{"compound": "RbZrBr3", "space_group": "P6_3/mmc, no. 194", "method": "DFT-PBEsol", "lowest zone-center optical phonon frequency (negative if imaginary) [cm-1]": -27.05}
{"compound": "BaSrCa2Sn2", "space_group": "Pmn21", "method": "DFT-PBEsol", "average volume per atom [Å^3/atom]": 35}
{"compound": "LuScAl2O6", "space_group": "P2_1/c, no. 14", "method": "DFT-PBEsol", "m_h* (harmonic average over directions) [m0]": 1.051}
{"compound": "Mn2FeTe3", "space_group": "R32, no. 155", "method": "DFT-r2SCAN", "magnetization M [Bohr magnetons per atom]": 1.8}
{"compound": "Ni2H", "space_group": "R-3m", "method": "BLYP", "magnetization M [Bohr magnetons per atom]": 0.1}
{"compound": "CuAu-ordered InGaSb2", "space_group": "P-4m2", "method": "PBE+D3", "remark": "doubtful: the k-mesh, or the interpolation on it, may be too coarse", "longitudinal sound velocity v_l (polycrystalline) [km/s]": 3.714, "transverse wave speed c_T in a polycrystalline solid [km/s]": 2.063, "elastic-constant Debye temperature T_D [K]": 214.6}
{"compound": "face-centered tetragonal indium", "method": "DFT-r2SCAN", "average DOS within approximately ±0.2 eV of the Fermi level [states/eV per atom]": 0.416, "average Fermi velocity [10⁵ m/s]": 15.97}
{"compound": "BaAg2As2", "space_group": "I4/mmm", "method": "DFT-PBEsol", "average DOS within approximately ±0.2 eV of the Fermi level [states/eV per atom]": 0.413}
{"compound": "LaBiSc2O6", "space_group": "P3m1, no. 156", "system": "at 5 GPa", "method": "DFT-PBE", "(V − V_0)/V_0 [%]": -4.357}
{"compound": "gadolinium oxide", "space_group": "P-4m2, no. 115", "method": "LDA+U", "maximum atom-resolved spin moment [μB]": 6.857}
{"compound": "Ba4PdO6", "space_group": "R-3c, no. 167", "system": "+1.6% biaxial strain in the (10-10) plane", "method": "DFT-PBE", "remark": "doubtful", "conduction-band effective mass [m0]": 2.31}
{"compound": "half-Heusler TiPtGe", "system": "-0.8% biaxial strain in the (001) plane", "method": "DFT-HSE06", "calculated min. direct gap [eV]": 2.618}
{"compound": "8H-SiC", "space_group": "P63mc", "expt.": "band gap 2.86 eV (8H, indirect, exciton gap)", "method": "PBE0@PBE", "calculated energy gap [eV]": 3.3}
{"compound": "CoRh2CuAl8", "space_group": "Cmmm, no. 65", "system": "-3% biaxial strain in the (100) plane", "method": "DFT-PBE", "lattice parameter along the a axis [Å]": 5.553, "b-axis length [Å]": 8.246, "length of lattice vector c [Å]": 8.222, "calculated density [g/cm3]": 4.801, "nearest-neighbor distance averaged over all atoms [Å]": 2.461, "minimum first-shell distance around Al [Å]": 2.429}
{"compound": "Ga3Pb2S2", "space_group": "R-3m", "method": "DFT-PBEsol", "calculated density [g/cm3]": 7.472, "nearest-neighbor distance averaged over all atoms [Å]": 2.802, "lattice parameter along the a axis [Å]": 5.906, "length of lattice vector c [Å]": 15.18, "average distance from the Ga site to its 2 nearest neighbors [Å]": 2.727}
{"compound": "cubic silver oxide", "space_group": "Pn-3m, no. 224", "expt.": "volume 17.98 Å³/atom (diffraction)", "method": "DFT-PBE", "average volume per atom [Å^3/atom]": 19}
{"compound": "LuCu2Li", "space_group": "Fm-3m, no. 225", "system": "on the lattice of LuCu2In", "method": "DFT-r2SCAN", "average DOS within approximately ±0.2 eV of the Fermi level [states/eV per atom]": 0.654, "average Fermi velocity [10⁵ m/s]": 5.763}
{"compound": "ordered Ga0.75In0.25N", "space_group": "I4/mmm, no. 139", "system": "on the lattice of Sc3InN4", "expt.": "Ga0.75In0.25N (alloy, wurtzite, P63mc): band gap 2.71 eV (film, spectroscopic ellipsometry)", "method": "HSE03", "calculated energy gap [eV]": 0.0}
{"compound": "ordered Sn0.5Si2.5Ge2C", "space_group": "Cm, no. 8", "system": "+2.4% uniaxial strain along [100]", "method": "DFT-PBE", "average volume per atom [Å^3/atom]": 19}
{"compound": "B2 YZn", "space_group": "Pm-3m, no. 221", "system": "at 6 GPa", "method": "DFT (LDA)", "average DOS within approximately ±0.2 eV of the Fermi level [states/eV per atom]": 1.166, "average Fermi velocity [10⁵ m/s]": 2.782, "direction-averaged Drude plasma frequency [eV]": 4.100, "(ρλ)_avg over directions [10⁻¹⁶ Ω m²]": 9.565}
{"compound": "Fe3Li3Se4", "space_group": "Cm, no. 8", "system": "-3% biaxial strain in the (001) plane", "method": "DFT-PBEsol", "lattice parameter along the a axis [Å]": 9.595, "b-axis length [Å]": 9.139, "length of lattice vector c [Å]": 3.934, "calculated density [g/cm3]": 4.858, "nearest-neighbor distance averaged over all atoms [Å]": 2.394, "minimum first-shell distance around Fe [Å]": 2.358}
{"compound": "PtPdNi2Si4", "space_group": "Pm, no. 6", "method": "revPBE", "average volume per atom [Å^3/atom]": 14}
{"compound": "In2GaP3", "space_group": "I-4m2, no. 119", "system": "-2% biaxial strain in the (001) plane", "method": "SevenNet-0 (machine-learned potential)", "average volume per atom [Å^3/atom]": 24}
{"compound": "YbC6", "space_group": "P6_3/mmc, no. 194", "system": "-0.75% biaxial strain in the (0001) plane", "expt.": "unstrained YbC6 (P63/mmc): band gap 0 eV (a metal, no gap)", "method": "DFT-r2SCAN", "calculated energy gap [eV]": 0.0}
{"compound": "vanadium dioxide", "space_group": "I4_1/amd, no. 141", "method": "WC", "average DOS within approximately ±0.2 eV of the Fermi level [states/eV per atom]": 0.657, "spin polarisation near the Fermi level [%]": 99.26, "maximum atom-resolved spin moment [μB]": 1.065}
{"compound": "CuSnO2", "space_group": "Imma, no. 74", "method": "DFT-PBEsol", "lattice parameter along the a axis [Å]": 5.326, "b-axis length [Å]": 5.410, "length of lattice vector c [Å]": 9.270, "calculated density [g/cm3]": 5.328, "nearest-neighbor distance averaged over all atoms [Å]": 2.007, "minimum first-shell distance around O [Å]": 1.931}
{"compound": "TiBi2S6", "space_group": "Fdd2, no. 43", "method": "DFT (LDA)", "remark": "doubtful: it relaxed to a cell whose proportions differ from the given one's by over 8%; without LO-TO splitting", "ω_max(Γ) [cm-1]": 528}
{"compound": "CdZnO2", "space_group": "R3m", "system": "+3% uniaxial strain along [0001]", "method": "DFT-PBE", "strain energy [meV atom⁻¹]": 5.562, "axial stress under uniaxial loading (tensile positive) [GPa]": 4.312}
{"compound": "Cu2PbO2", "space_group": "C2/c, no. 15", "expt.": "a = 8.223, b = 8.289, c = 6.015 Å (diffraction, on the paper's own axes)", "method": "DFT-PBE", "lattice parameter along the a axis [Å]": 8.268, "b-axis length [Å]": 8.460, "length of lattice vector c [Å]": 6.104, "calculated density [g/cm3]": 7.709, "nearest-neighbor distance averaged over all atoms [Å]": 1.955, "β (conventional cell) [deg]": 132.3}
{"compound": "ilmenite-type calcium stannate", "system": "at 6 GPa", "method": "PBE+D3(BJ)", "remark": "doubtful", "m_h* (harmonic average over directions) [m0]": 2.093}
{"compound": "W2SeTe3", "system": "sheet", "method": "DFT-PBEsol", "remark": "doubtful", "E_vac − E_VBM [eV]": 4.5}
{"compound": "tantalum pentoxide", "space_group": "Cmmm, no. 65", "system": "-2.4% uniaxial strain along [001]", "expt.": "unstrained Ta2O5 (Amm2): band gap 4.0 eV (powder, diffuse reflectance)", "method": "GW (G0W0 from PBE)", "calculated min. direct gap [eV]": 4.194}